{"formula": "Zn3P2", "sg": "No. 164", "lab value": "Zn3P2 (P42/nmc): formation enthalpy -38 kcal/mol, or -0.33 eV/atom (298 K)", "xc": "DFT-PBEsol", "heat of formation [eV atom⁻¹]": -0.07}
{"formula": "HfGe", "sg": "No. 225", "xc": "DFT-r2SCAN", "heat of formation [eV atom⁻¹]": -0.68}
{"formula": "AgTi", "sg": "No. 221", "lab value": "AgTi (P4/nmm): formation enthalpy -3.199 kJ/mol (powder, direct synthesis calorimetry)", "xc": "DFT-PBEsol", "heat of formation [eV atom⁻¹]": 0.12}
{"formula": "Pb5Cd3O8", "sg": "No. 44", "xc": "DFT-PBE", "remark": "doubtful: it includes the strain energy of another functional's geometry", "heat of formation [eV atom⁻¹]": -0.94}